Benchmark for TaTc (Pm-3m)

Volume
- expt.: 15.96 Å³/atom (diffraction)
- calculated, r2SCAN+rVV10: 15.82 Å³/atom
- calculated, DFT (PBE): 16.16 Å³/atom
- calculated, DFT (r2SCAN): 15.94 Å³/atom